Calculated properties

| crystal | space group | functional | remark | result | experiment |
|---|---|---|---|---|---|
| tin hypothiodiphosphate (Sn2P2S6) | R-3 | r²SCAN and r²SCAN+rVV10 | - | ε∞ 7.54; ionic dielectric constant 25.2; refr. index 2.75; birefringence 0.852; normal-incidence reflectivity from ε∞ 0.217; clamped-ion polarisability 39.4 Å³ per formula unit | Sn2P2S6 (Pc): refractive index = 2.8 (single crystal, at 1313 nm) |
| Ba2LaTaO6 | R-3 | r²SCAN | - | ε∞ 4.31; ionic dielectric constant 40.6; refr. index 2.08; birefringence 0.025; normal-incidence reflectivity from ε∞ 0.122; clamped-ion polarisability 20.3 Å³ per formula unit | - |
| K4Al3Si3O12Cl | P-43n | r²SCAN | - | ε∞ 2.20; ionic dielectric constant 2.23; refr. index 1.48; birefringence 0.000; normal-incidence reflectivity from ε∞ 0.038; clamped-ion polarisability 27.3 Å³ per formula unit | - |
| Tb3OsO7 | Cmcm | r²SCAN and PBEsol+U | has imaginary modes | ε∞ 5.93; refr. index 2.43; birefringence 0.172; normal-incidence reflectivity from ε∞ 0.175; clamped-ion polarisability 21.1 Å³ per formula unit; max. polar LO freq. 769 cm^-1 | - |
| β-diantimony trioxide | - | r²SCAN | - | ε∞ 4.77; refr. index 2.18; birefringence 0.197; normal-incidence reflectivity from ε∞ 0.138; clamped-ion polarisability 11.4 Å³ per formula unit; max. polar LO freq. 714 cm^-1 | refractive index = 2.35 (valentinite, at 589 nm, anisotropic crystal), size of the birefringence = 0.17 (valentinite, single crystal) |
| CsCl-type caesium bromide | Pm-3m | r²SCAN and r²SCAN+rVV10 | - | ε∞ 2.95; ionic dielectric constant 3.49; refr. index 1.72; birefringence 0.000; normal-incidence reflectivity from ε∞ 0.070; clamped-ion polarisability 7.26 Å³ per formula unit | electronic permittivity = 2.78 (CsCl structure, 290 K), refractive index = 1.6711 (cubic, single crystal, at 2000 nm, 298 K) |
| PtSnSe | P213 | r²SCAN | - | ε∞ 21.7; ionic dielectric constant 7.35; refr. index 4.66; birefringence 0.000; normal-incidence reflectivity from ε∞ 0.418; clamped-ion polarisability 13.2 Å³ per formula unit | - |
| C10H10O6 | P-1 | r²SCAN and r²SCAN+rVV10 | - | ε∞ 2.74; ionic dielectric constant 0.67; refr. index 1.66; birefringence 0.343; normal-incidence reflectivity from ε∞ 0.061; clamped-ion polarisability 19.6 Å³ per formula unit | - |
| ZnPtTeO6 | P-31c | HSE | - | ε∞ 4.75; refr. index 2.18; birefringence 0.373; normal-incidence reflectivity from ε∞ 0.138; clamped-ion polarisability 13.5 Å³ per formula unit | - |
| Cu6TaNbSe8 | F-43m | HSE | - | ε∞ 6.09; refr. index 2.47; birefringence 0.000; normal-incidence reflectivity from ε∞ 0.179; clamped-ion polarisability 54.6 Å³ per formula unit | - |
| LaTiNbO6 | C2 | r²SCAN | - | ε∞ 4.78; ionic dielectric constant 23.1; refr. index 2.19; birefringence 0.267; normal-incidence reflectivity from ε∞ 0.139; clamped-ion polarisability 15.8 Å³ per formula unit | - |
| MgGaAlO4 | P4122 | HSE | - | ε∞ 3.10; refr. index 1.76; birefringence 0.000; normal-incidence reflectivity from ε∞ 0.076; clamped-ion polarisability 6.81 Å³ per formula unit | - |
| Tl2HgSiSe4 | I-42m | HSE | - | ε∞ 8.26; refr. index 2.87; birefringence 0.185; normal-incidence reflectivity from ε∞ 0.234; clamped-ion polarisability 36.2 Å³ per formula unit | - |
| calcium monoaluminate (CaAl2O4) | P21 | HSE | - | ε∞ 2.69; refr. index 1.64; birefringence 0.014; normal-incidence reflectivity from ε∞ 0.059; clamped-ion polarisability 7.67 Å³ per formula unit | CaAl2O4 (P21/c): refractive index = 1.643 (at 589 nm), size of the birefringence = 0.02 (single crystal, at 589 nm) |
| Ag2Co3(P2O7)2 | P-1 | HSE | - | ε∞ 3.15; refr. index 1.77; birefringence 0.022; normal-incidence reflectivity from ε∞ 0.078; clamped-ion polarisability 26.2 Å³ per formula unit | - |
| cupromolybdite (Cu3Mo2O9) | - | r²SCAN and HSE06 | - | ε∞ 3.79; refr. index 1.95; birefringence 0.115; normal-incidence reflectivity from ε∞ 0.103; clamped-ion polarisability 22.3 Å³ per formula unit; max. polar LO freq. 1013 cm^-1 | - |
| Tl4CdI6 | P4/mnc | HSE | - | ε∞ 5.96; refr. index 2.44; birefringence 0.005; normal-incidence reflectivity from ε∞ 0.175; clamped-ion polarisability 59.8 Å³ per formula unit | - |
| LiGaSi2O6 | C2/c | r²SCAN | - | ε∞ 2.92; ionic dielectric constant 5.92; refr. index 1.71; birefringence 0.013; normal-incidence reflectivity from ε∞ 0.068; clamped-ion polarisability 9.46 Å³ per formula unit | - |
| Ba2GeF8 | C2/m | r²SCAN | has imaginary modes | ε∞ 2.29; refr. index 1.51; birefringence 0.029; normal-incidence reflectivity from ε∞ 0.042; clamped-ion polarisability 12.0 Å³ per formula unit; max. polar LO freq. 684 cm^-1 | - |
| YBi2O4I | P4/mmm | r²SCAN | - | ε∞ 5.94; ionic dielectric constant 19.1; refr. index 2.44; birefringence 0.189; normal-incidence reflectivity from ε∞ 0.175; clamped-ion polarisability 22.0 Å³ per formula unit | - |
| boron nitride (BN) | Fmm2 | r²SCAN and r²SCAN+rVV10 | - | ε∞ 3.85; ionic dielectric constant 1.32; refr. index 1.96; birefringence 0.500; normal-incidence reflectivity from ε∞ 0.106; clamped-ion polarisability 2.07 Å³ per formula unit | BN (hexagonal layered (hBN), P63/mmc): size of the birefringence = 0.9 (single crystal, at 250 nm, optically negative, imaging spectroscopic ellipsometry); BN (phase not stated): refractive index = 2.07 (at 1.22e+06 nm, millimetre-wave); BN (zincblende, F-43m): electronic permittivity = 4.46 (300 K) |
| K4HgP2 | R-3m | r²SCAN and r²SCAN+rVV10 | - | ε∞ 4.46; ionic dielectric constant 3.10; refr. index 2.11; birefringence 0.474; normal-incidence reflectivity from ε∞ 0.128; clamped-ion polarisability 31.3 Å³ per formula unit | - |
| GaPTeSe3 | P1 | HSE | - | ε∞ 7.07; refr. index 2.66; birefringence 0.131; normal-incidence reflectivity from ε∞ 0.206; clamped-ion polarisability 26.4 Å³ per formula unit | - |
| ZnAl2Se2S2 | C2 | HSE | - | ε∞ 5.07; refr. index 2.25; birefringence 0.021; normal-incidence reflectivity from ε∞ 0.148; clamped-ion polarisability 21.7 Å³ per formula unit | - |